{"formula": "Si₇C", "sg": "I4̄2m, No. 121", "xc": "r²SCAN0", "average volume per atom [A^3/atom]": 17}
{"formula": "Si₂STe₃", "sg": "Cm, No. 8", "xc": "SCAN+rVV10", "average volume per atom [A^3/atom]": 33}
{"formula": "Mo3IrPt2", "sg": "P4/mmm", "xc": "rev-vdW-DF2", "average volume per atom [A^3/atom]": 15}
{"formula": "Pb₃SSe₂", "sg": "C2/c, No. 15", "xc": "CAM-B3LYP", "average volume per atom [A^3/atom]": 29}
{"formula": "Al₂CuSe₃Br", "sg": "Cm, No. 8", "xc": "SevenNet-0 (machine-learned potential)", "average volume per atom [A^3/atom]": 25}
{"formula": "L12 Pd₃Cr", "sg": "Pm3̄m, No. 221", "xc": "rVV10", "remark": "not the ground state", "average volume per atom [A^3/atom]": 15}
{"formula": "In₄ZnN₄S", "sg": "R3m, No. 160", "case": "-2% biaxial strain in the (0001) plane", "xc": "r²SCAN+SOC", "average volume per atom [A^3/atom]": 16}
{"formula": "KCP", "sg": "Cc, No. 9", "xc": "HSE", "average volume per atom [A^3/atom]": 32}
{"formula": "PdRhSc₂", "sg": "P4/mmm, No. 123", "xc": "LDA", "average volume per atom [A^3/atom]": 16}
{"formula": "Rb₂SCl₆", "sg": "Fm3̄m, No. 225", "xc": "r²SCAN", "average volume per atom [A^3/atom]": 27}
{"formula": "LiScSe2", "sg": "R-3m", "xc": "LAK", "average volume per atom [A^3/atom]": 21}
{"formula": "Sn₂Pb₂SSe₃", "sg": "Pmm2, No. 25", "case": "+0.75% uniaxial strain along [010]", "xc": "r²SCAN", "average volume per atom [A^3/atom]": 28}
{"formula": "InScKCsCl₆", "sg": "R3, No. 146", "xc": "GGA-PBEsol", "average volume per atom [A^3/atom]": 31}
{"formula": "AsSeI", "sg": "P2₁/m, No. 11", "xc": "MACE-MPA-0+D3(BJ) (machine-learned potential)", "average volume per atom [A^3/atom]": 30, "measured": "AsSeI (P21/c): volume 30.09 Å³/atom (diffraction)"}
{"formula": "Hg4Zn3Se2Te5", "sg": "R3m", "case": "+1.6% biaxial strain in the (11-20) plane", "xc": "r²SCAN", "average volume per atom [A^3/atom]": 31}
{"formula": "In5NAs4", "sg": "R3m", "xc": "HSE", "average volume per atom [A^3/atom]": 26}
{"formula": "AgV", "sg": "Pmma, No. 51", "xc": "MACE-MPA-0 (machine-learned potential)", "average volume per atom [A^3/atom]": 16}
{"formula": "NiFe₃Ta₂", "sg": "R3̄m, No. 166", "xc": "HSE", "remark": "doubtful", "average volume per atom [A^3/atom]": 14}
{"formula": "Cd₂Si₂AsP₃", "sg": "C2, No. 5", "xc": "GGA-PBEsol", "average volume per atom [A^3/atom]": 22}
{"formula": "Bi₂Te₃", "sg": "R3̄c, No. 167", "xc": "HSE", "average volume per atom [A^3/atom]": 38, "measured": "Bi2Te3 (R-3m): volume 33.95 Å³/atom (diffraction)"}
{"formula": "Ga₂S₃", "sg": "Pbcn, No. 60", "xc": "r²SCAN", "average volume per atom [A^3/atom]": 18, "measured": "Ga2S3 (Cc): volume 21.34 Å³/atom (294 K, diffraction)"}
{"formula": "Zn₃MgS₄", "sg": "P4̄m2, No. 115", "xc": "GGA-PBEsol", "average volume per atom [A^3/atom]": 20}
{"formula": "SnIn₂ZnN₄", "sg": "I4̄, No. 82", "xc": "LDA", "average volume per atom [A^3/atom]": 14}
{"formula": "half-Heusler ZrPdGe", "sg": "F-43m", "xc": "r²SCAN", "average volume per atom [A^3/atom]": 19}
{"formula": "ZnMgS₂", "sg": "Pna2₁, No. 33", "case": "+0.5% biaxial strain in the (001) plane", "xc": "GGA-PBEsol", "average volume per atom [A^3/atom]": 21}
{"formula": "CaO", "sg": "Pm-3m", "xc": "SCAN", "average volume per atom [A^3/atom]": 12, "measured": "CaO (Fm-3m): volume 13.92 Å³/atom (298 K, diffraction)"}
{"formula": "Sc2GaAlN4", "sg": "P4/mmm", "case": "at 1.5 GPa", "xc": "BEEF-vdW", "average volume per atom [A^3/atom]": 10}
{"formula": "In₄SeS₃", "sg": "Cm, No. 8", "case": "-1% biaxial strain in the (100) plane", "xc": "rVV10", "average volume per atom [A^3/atom]": 28}
{"formula": "TaMo4", "sg": "I4/mmm", "xc": "rev-vdW-DF2", "average volume per atom [A^3/atom]": 16}
{"formula": "AgV₃", "sg": "Cmmm, No. 65", "xc": "GGA-PBEsol", "average volume per atom [A^3/atom]": 14}
{"formula": "PbHgCa₂", "sg": "Fm3̄m, No. 225", "xc": "TPSS", "average volume per atom [A^3/atom]": 29}
{"formula": "Rh₄As₄Se₃S", "sg": "Cm, No. 8", "xc": "HISS", "average volume per atom [A^3/atom]": 17}